Simulation summary

LaEr<sub>3</sub>O<sub>3</sub>N<sub>2</sub> (Cmcm) by DFT (PBE) (remark: 4f moments left out) -> net magnetic moment 0.00 μB/atom
Ca5Sb2Te3Cl10 (P-3m1) by r²SCAN+rVV10 -> volume 28.9 Å³/atom
AgCrTe<sub>2</sub> (R3m) by r²SCAN+rVV10 -> largest atomic moment 3.18 μB, magnetisation 0.00 T, lead of parallel spins over the best other order -5 meV per magnetic atom
LiMnF4 (I41md) by HSE06 hybrid DFT -> calculated least direct gap 4.03 eV
Ta3Al2 (P4/mbm) by r2SCAN meta-GGA -> bulk modulus 186 GPa
Li13Sn5 (P-3m1) by r2SCAN meta-GGA -> net magnetic moment 0.00 μB/atom
Al4SiC4 (P63mc) by DFT (PBE) -> net magnetic moment 0.00 μB/atom
sodium trioxovanadate(V) (NaVO<sub>3</sub>) (R3c) by a learned potential, on a structure that the potential relaxed and DFT didn't -> volume by a learned potential, on a structure that it relaxed and DFT didn't 10.73 Å³ per atom, formation energy by a learned potential, on a structure that it relaxed and DFT didn't -2.346 eV per atom, energy above rivals by a learned potential, on a structure that it relaxed and DFT didn't 59 meV per atom; vs measured: NaVO3 (C2/c): formation enthalpy = -2.3868 eV/atom (298 K); NaVO3 (Cc): volume = 13.74 Å³/atom (diffraction)
Mn<sub>3</sub>Cl<sub>8</sub> (R-3m) by r²SCAN+rVV10 -> density 3.00 g/cm³, energy above competing phases 28 meV/atom, cohesive energy 3.35 eV/atom, states at Fermi level 0.75 per eV per atom
Li3Sb2Sm (P-3m1, trigonal) by r2SCAN meta-GGA -> formation energy -0.99 eV/atom
La<sub>3</sub>FeO (Pm-3m) by r2SCAN meta-GGA -> net magnetic moment 0.00 μB/atom
RbAgSe (P4/nmm) by HSE06 hybrid DFT -> calculated band gap 1.39 eV
Cr<sub>2</sub>O<sub>4</sub>(IO<sub>3</sub>) (P1) by r²SCAN+rVV10 -> volume 13.7 Å³/atom
MgMnHg<sub>2</sub> (Fm-3m), transition: Curie by PBE linear response -> Curie-Weiss temperature by linear response 445 K, magnon bandwidth by linear response 92 meV
Ba<sub>2</sub>MnCu<sub>3</sub>Sb<sub>4</sub> (P-4m2) by DFT (PBE) -> largest atomic moment 3.63 μB, magnetisation 0.17 T, size of the spin polarisation at Fermi level 19 %, lead of parallel spins over the best other order 0.9 meV per magnetic atom
Ba<sub>2</sub>P<sub>2</sub>PoS<sub>5</sub> (P-1) by r²SCAN+rVV10 -> formation energy -1.24 eV/atom
Cr<sub>2</sub>TiO<sub>5</sub> (P-1) by r²SCAN+U -> net magnetic moment 0.00 μB/atom
LaOSe (Cmce) by HSE06+D3 -> calculated band gap 1.40 eV
RbCdZrF7 (P21/m) by HSE06 hybrid DFT -> calculated least direct gap 7.81 eV
Co<sub>2</sub>Ga<sub>5</sub>Ge (Pnnm) by r2SCAN meta-GGA -> density 7.25 g/cm³, energy above competing phases 78 meV/atom, cohesive energy 3.53 eV/atom, states at Fermi level 0.54 per eV per atom
TbOsGa3 (Pm-3m) by DFT (PBE) -> volume 17.9 Å³/atom; vs measured: volume = 17.54 Å³/atom (diffraction)
sodium tetrahydrogallate (NaGaH<sub>4</sub>) (P6<sub>2</sub>22) by r2SCAN meta-GGA -> volume 15.0 Å³/atom; vs measured: NaGaH4 (Cmcm): volume = 13.32 Å³/atom (diffraction)
KNbF6 (R-3) by DFT (PBE) -> volume 24.4 Å³/atom; vs measured: KNbF6 (P-4c2): volume = 16.85 Å³/atom (diffraction)
LaMoN<sub>3</sub> (R3c) by r²SCAN+D4 -> net magnetic moment 0.00 μB/atom